First-principles data

Crystal; Space group; System; observed; Method; Remark; Computed E_g (direct) [eV]
InS; P63/mmc; started as P63/mmc; InS (orthorhombic, Pnnm): smallest direct gap 2.58 eV (single crystal, 10 K, optical absorption); r2SCAN+rVV10; -; 1.220
Ag3CuCl2Br2; R-3m, no. 166; -; -; PBE0; -; 2.428
MoO3 (molybdic oxide); Cmcm, no. 63; -; MoO3 (orthorhombic alpha-MoO3, Pnma): smallest direct gap 3.2 eV (nanostructure, diffuse reflectance spectroscopy); rev-vdW-DF2; doubtful: the gap is so narrow that the bands may be crossed or inverted; 0.898
HfSiC2; R3m, no. 160; +0.5% uniaxial deformation along [1-100]; -; HSE06@PBE; -; 2.117